At the r2SCAN level, monoclinic IrPtNi$_{2}$Si$_{4}$ (space group #6) (ε = +1% along [001], all other strain components zero) shows a mean density of states in a window of roughly ±0.2 eV centred on E$_{F}$ of 0.264 states/eV per atom, a ΔE vs. the undeformed cell of 1.180 meV/atom and a uniaxial stress σ (positive in tension) of 2.863 GPa.
According to TPSS, Cs3BrI2 (space group C2/m) has an electron band mass of 0.30 mₑ.
At the PBE level, monoclinic Au$_{6}$In$_{4}$SnBi (space group #12) (-2.4% (010) biaxial strain) (remark: doubtful) shows a ΔE vs. the undeformed cell of 7.057 meV/atom.
According to PBE+U, tetragonal Rb$_{2}$NaFe$_{2}$F$_{7}$ (space group #139) has a largest atomic spin magnetic moment of 3.760 Bohr magnetons.
In the lab, BP (sphalerite, F-43m) shows a density of 2.9 g/cm³ (low-temperature form). According to PBEsol, wurtzite BP (space group #186) has a unit-cell edge length a of 3.180 Å, a c of 5.275 Å, a D$_{calc}$ of 3.004 g/cm³, an average nearest-neighbor distance of 1.952 Å and a minimum nearest-neighbour distance for B of 1.952 Å.
Experiment gives unstrained Li2CO3 (C2/c) a volume of 9.74 Å³/atom (diffraction). At the PBE+D4 level, zabuyelite (Li$_{2}$CO$_{3}$) (-1.5% (100) biaxial strain) shows an atomic volume of 10 Å3/atom.
According to SevenNet-l3i5 (machine-learned potential), HfZrO4 (space group Pc) has an atomic volume of 12 Å3/atom.
According to rev-vdW-DF2, monoclinic PbWS$_{2}$Se$_{2}$ (space group #10) (remark: doubtful) has a mean density of states in a window of roughly ±0.2 eV centred on E$_{F}$ of 0.339 states/eV per atom.
According to LDA, tetragonal CeFeIrP$_{2}$ (space group #119) (in the unit cell of CeFeCoP$_{2}$) (remark: doubtful) has a mean density of states in a window of roughly ±0.2 eV centred on E$_{F}$ of 0.936 states/eV per atom.
At the r2SCAN level, Al2PAs (space group R3m) (+2.4% biaxial strain in the (0001) plane, other dimensions held) shows a ΔE vs. the undeformed cell of 15.24 meV/atom and an avg. in-plane stress (+ = tension) of 4.488 GPa.
According to PBE, rock-salt TiN (uniaxial [111] strain of +1%) has a mean density of states in a window of roughly ±0.2 eV centred on E$_{F}$ of 0.429 states/eV per atom, a Fermi-surface average of v$_{F}$ of 6.937 10⁵ m/s, a ΔE vs. the undeformed cell of 1.131 meV/atom and a uniaxial stress σ (positive in tension) of 3.951 GPa.
According to revPBE+D3(BJ), orthorhombic SrMgOTe (space group #63) (remark: doubtful: it includes the strain energy of another functional's geometry) has a ΔH$_{f}$ of -1.9 eV per atom.
At the PW91 level, InBAlAs3 (space group Cm, no. 8) shows a theoretical E$_{gap}$ of 0.4 eV.
At the PBE level, tetragonal Fe$_{2}$CoPd (space group #123) (-2.4% (001) biaxial strain) shows an atomic volume of 12 Å3/atom.
At the r²SCAN+rVV10 level, AgIn (space group P4/mmm) (started as P4/mmm) (remark: doubtful: it includes the strain energy of another functional's geometry) shows a ΔH$_{f}$ of 0.0 eV per atom.
According to PET-OMat-S (machine-learned potential), orthorhombic Cd$_{2}$Nb (space group #70) (remark: without LO-TO splitting) has a highest optical phonon frequency at Γ of 198 cm-1.